Crystal & Space group & expt. & Functional & Remark & Enthalpy of formation [eV per atom] \\
\hline
ordered Ga$_{0.5}$Al$_{0.5}$N & Cm, no. 8 & - & DFT-PBEsol & - & -1.1 \\
MgZnSSe & P3m1, no. 156 & - & DFT-PBEsol & - & -1.0 \\
Zr$_{2}$Sn$_{2}$S$_{7}$Se & P3m1, no. 156 & - & PBE+D3(BJ) & - & -1.1 \\
corundum-type diindium trisulfide & - & In2S3 (SOL-A): formation enthalpy = -85 kcal/mol (298 K) & PET-OMat-S (machine-learned potential) & - & -0.5 \\
InAlO$_{3}$ & Cm, no. 8 & - & PBEsol+D3(BJ) & doubtful: it includes the strain energy of another functional's geometry & -2.2 \\
silicon(IV) sulfide (SiS$_{2}$) & Pa-3, no. 205 & SiS2 (Ibam): formation enthalpy = -250 kJ/mol (298 K, thermochemical tables) & revPBE & - & -0.1 \\
monoclinic ZrO2 & P21/c & formation enthalpy = -258.2 kcal/mol, or -3.732 eV/atom (baddeleyite) & DFT (r2SCAN) & - & -3.7 \\
Al$_{2}$GaP$_{2}$As & Imm2, no. 44 & - & DFT-PBE & - & -0.5 \\
Al3PAs2 & Cm & - & DFT-PBE & - & -0.5 \\
Mg$_{2}$Cd$_{6}$Se$_{4}$TeS$_{3}$ & Cm, no. 8 & - & MACE-MPA-0+D3(BJ) (machine-learned potential) & - & -0.8 \\
BeCd$_{4}$Se$_{2}$Te$_{3}$ & Cm, no. 8 & - & DFT (r2SCAN) & - & -0.6 \\
GeHf$_{3}$Si$_{2}$N$_{8}$ & Pm, no. 6 & - & PBEsol+SOC & doubtful: it includes the strain energy of another functional's geometry & -1.1 \\